Computed values

1. diantimony trioxide (P-3m1, No. 164): AM05 (remark: doubtful: the cell is unstable against strain in DFT) bulk modulus K 128 GPa [measured: Sb2O3 (Pccn): bulk modulus 27 GPa (powder, high-pressure X-ray diffraction)]
2. NaAsS2 (R-3m, No. 166), P = 4.5 GPa: MACE-MPA-0 (machine-learned potential) bulk modulus K 69 GPa
3. MnVSb2 (P-3m1): PET-OMat-S (machine-learned potential) bulk modulus K 67 GPa
4. CuSnO2 (P4mm): PBE+D3(BJ) bulk modulus K 39 GPa